r2SCAN predicts that Mg2 Pt3 Sc2 (R-3m) (ε_biax = -3% in the (0001) plane) has a V/N of 18.1 Å3/atom. PBEsol gives Cd6SSeTe4 (P-3m1) a V/N of 25.0 Å3/atom. PET-OMat-S (machine-learned potential) gives Ba2Ir3Pt (Cm) a V/N of 21.2 Å3/atom. HISS gives Ba2IrHgN (P4/mmm) a V/N of 25.9 Å3/atom. PBEsol gives Al1 As3 Ga5 N3 (P3m1) (ε_biax = -1.2% in the (0001) plane) a V/N of 16.2 Å3/atom. PBEsol gives rock-salt zinc sulphide (Fm-3m) a V/N of 15.8 Å3/atom. In experiments on ZnS (16-layer polytype, P63mc), the volume is 19.78 Å³/atom (diffraction). SCAN+rVV10 predicts that Al3 As1 In1 N3 (P3m1) has a V/N of 14.1 Å3/atom. PET-OMat-S (machine-learned potential) gives Co1 Fe3 Ni1 Pd1 (P4mm) a V/N of 12.3 Å3/atom. PET-OMat-S (machine-learned potential) gives N3 Nb1 Ta1 V1 (P3m1) a V/N of 10.3 Å3/atom. N12 predicts that CmPt2 (Fd-3m) (at a pressure of 3 GPa) has a V/N of 18.5 Å3/atom. MACE-MPA-0 (machine-learned potential) predicts that bct Sn (I4/mmm) has a V/N of 27.4 Å3/atom. In the lab, it shows a volume of 29.51 Å³/atom (diffraction). rVV10 gives C4H4As8 (P2_1/c) (at a pressure of 6 GPa) a V/N of 15.0 Å3/atom.